DFT results

crystal, symmetry, case, measured, theory, remark, calculated band gap [eV]
cubic Pt2CuZn, "Fm-3m, cubic", -, -, GGA-PBEsol, -, 0.00
monoclinic Cr5Te8, -, -, -, HSE06 hybrid DFT, -, 0.00
rhombohedral La3Pt2, "R-3, rhombohedral", -, -, rSCAN, -, 0.00
trigonal In2GaAl3P6, "P31m, trigonal", -, -, HSE03, -, 2.09
AuSn2, Pbca, "(100) surface, 3.5 Å film", "bulk AuSn2 (Pbca): band gap 0 eV (a metal, no gap)", r2SCAN meta-GGA, -, 0.00
cubic Li2O, "Fm-3m, cubic", "(111) face, thickness t = 7.9 Å", bulk Li2O (Fm-3m): band gap 8.0 eV, GGA-PBEsol, -, 3.04
tetragonal ZrGeO4, "I-4m2, tetragonal", "(100) face, thickness t = 7.6 Å", -, HSE06 hybrid DFT, -, 4.47
PbS, -, sheet, -, HSE06@PBE, -, 1.94
monoclinic Mg4ZnO5, "C2/m, monoclinic", "(110) face, thickness t = 5.6 Å", -, GGA-PBEsol, -, 1.43
monoclinic NbMoSe4, "Cm, monoclinic", "isolated sheet, thickness of 3 layers", -, DFT-LDA, -, 0.00
tetragonal LiI3O8, "P-4, tetragonal", -, -, PBE0, -, 5.02
trigonal Pb3SSeTe, "P3m1, trigonal", -, -, HSE06 hybrid DFT, -, 0.99
ScInN2, -, "(110)-oriented slab, slab thickness ca. 9 Å, Miller indices {100} in the underlying cubic lattice, Al substitution at the outermost Sc positions", -, GGA-PBEsol, -, 0.19
cubic RhSi, "P2_13, cubic", -, -, HSE06 hybrid DFT, -, 0.00
orthorhombic NbWSi4, "Cmmm, orthorhombic", "(010) face, thickness t = 12.1 Å", -, r2SCAN+rVV10, -, 0.00
wurtzite GaP, -, "(11-20) face, thickness t = 3.9 Å", "GaP (P63mc): band gap 2.19 eV (nanostructure, film, 10 K, photoluminescence excitation)", HSE06@PBE, -, 2.75
tetragonal Al2AsP, "P-4m2, tetragonal", -, -, HSE06+D3(BJ), -, 1.94
tetragonal ZnGeSb2, "P-4m2, tetragonal", "isolated sheet, thickness of 3 layers", -, rev-vdW-DF2, -, 0.00
orthorhombic Sn2SSe, "Amm2, orthorhombic", "isolated sheet, thickness of 2 layers", -, rev-vdW-DF2, doubtful, 0.76
orthorhombic NaBiS2, "Fdd2, orthorhombic", -, "NaBiS2 (alloy, Fm-3m): band gap 1.4 eV (nanostructure, optical absorption)", HSE03, -, 1.59
rhombohedral AlBNAs, "R3m, rhombohedral", "(11-20) face, thickness t = 4.9 Å", -, HSE06@PBE, "doubtful: the step to a band edge, which was taken from another method's bands, may not hold here", 1.18
InGaS2, P3m1, "sheet, 1 layer", -, HSE06@PBE, -, 2.84
tetragonal Mg2SiGeAs4, "I-4, tetragonal", -, -, HSE06@PBE, -, 1.79
CsCl-type BeNi, -, -, -, WC, -, 0.00